Simulation summary

compound & symmetry & case & theory & remark & volume [Å³/atom] & experiment \\
\hline
Pd₃PtMg₂ & Cmmm, #65 & +0.75% biaxial strain in the (001) plane & HSE12s & - & 15.5 & - \\
Ru3Ni3Ge2Si2 & Cm & +1% biaxial strain in the (010) plane & r²SCAN & - & 13.9 & - \\
Sc₂CdCs₄Cl₁₂ & R-3m, #166 & - & PET-MAD-S 1.6 (machine-learned potential) & - & 29.9 & - \\
InLu₃C & Pm-3m, #221 & +0.8% biaxial strain in the (110) plane & BLYP & - & 22.8 & - \\
TiNi2Al5 & I4/mmm & - & PET-OMat-S (machine-learned potential) & - & 13.9 & - \\
AlInPAs & P3m1, #156 & -1.5% uniaxial strain along [1-100] & GGA-PBEsol & - & 23.9 & - \\
Nb₁₂Li₇N₂₄ & P-1, #2 & - & GGA-PBEsol & - & 11.8 & - \\
triiron silicide (Fe₃Si) & Fm-3m, #225 & +2.4% uniaxial strain along [001] & GGA-PBEsol & - & 10.6 & unstrained Fe3Si (Fm-3m): volume = 11.34 Å³/atom (diffraction) \\
Ni₉Co₂Mn & P4/mmm, #123 & - & GGA-PBEsol & - & 10.6 & - \\
KRbCs₄Sb₂ & P-6m2, #187 & - & GGA-PBEsol & - & 49.7 & - \\
ZrSi₅C₆ & P-4m2, #115 & - & r²SCAN & - & 11.3 & - \\
Sr2MgSO6 & Fm-3m & - & SevenNet-0 (machine-learned potential) & - & 11.3 & - \\
rhombohedral Lu6MoO12 & R-3 & - & PET-OMat-S (machine-learned potential) & - & 12.8 & - \\
AlFeMnMo & F-43m, #216 & - & GGA-PBEsol & - & 12.1 & - \\
C₁₄H₁₈Ag₂Cl₄N₂ & C2/m, #12 & +3% biaxial strain in the (001) plane & HSE06+D3 & - & 12.1 & - \\
AsRhF₆ & R-3, #148 & - & r²SCAN & - & 13.0 & - \\
AlScMg₄O₇ & P6₃/mmc, #194 & - & SevenNet-0 (machine-learned potential) & - & 11.6 & - \\
CuNi₂Co₃ & P4mm, #99 & - & PET-OMat-S (machine-learned potential) & - & 11.0 & - \\
C₅H₁₃Cl₃N₂Zn & P2₁, #4 & - & r²SCAN+D3(BJ) & doubtful: the cell isn't fully relaxed & 10.7 & volume = 11.21 Å³/atom (293 K, diffraction) \\
In₃VO₆ & R3, #146 & no spin & GGA-PBEsol & - & 12.0 & - \\
NiAg₉Ta₂ & P4/mmm, #123 & - & EAM (force field) & - & 16.7 & - \\
rhombohedral LaAlO3 & R-3c & - & r²SCAN & - & 10.9 & volume = 10.85 Å³/atom (diffraction) \\
Cu₃Ag₂Co & P3m1, #156 & - & GGA-PBEsol & - & 13.2 & - \\
Ru₈Mn₄SbAs₃ & Pm-3m, #221 & -0.75% uniaxial strain along [001] & BEEF-vdW & - & 14.2 & - \\